a photovoltaic cell's simulation (drift-diffusion, with HSE06's gap and AMSET on r2SCAN's bands) gives Ga3AlSe4 (P63mc) a monochromatic cell efficiency η at 405 nm of 31.2 %, a fill factor (FF) under a 405 nm laser of 80 %, a Jsc/Pin (405 nm laser) of 310 mA/W and an open-circuit voltage (VOC) at a laser wavelength of 405 nm of 1.26 V.

PBEsol+DMFT at 600 K with U = 5 eV and a fixed double counting, paramagnetic predicts that La₃Mn₄Sn₄ (No. 71) (u: 5.0, double counting: fixed, bands: pbesol, kelvin: 600) has a DMFT-calculated electronic gap of the paramagnet of 0.0 eV, a largest long-lived local moment of the paramagnet along a single axis from dynamical mean-field theory of 3.73 Bohr magnetons and a largest instantaneous local magnetic moment along one axis from DMFT of 3.84 Bohr magnetons.

vdW-DF-cx gives Ge₂Se₃ (No. 166) a V/N of 21.7 Å³/atom.

r2SCAN predicts that C15 YFe2 (Fd-3m) has a net magnetic moment μ of 1.23 μ_B/atom. Experiment gives it a saturation moment per atom of 0.9333 μB.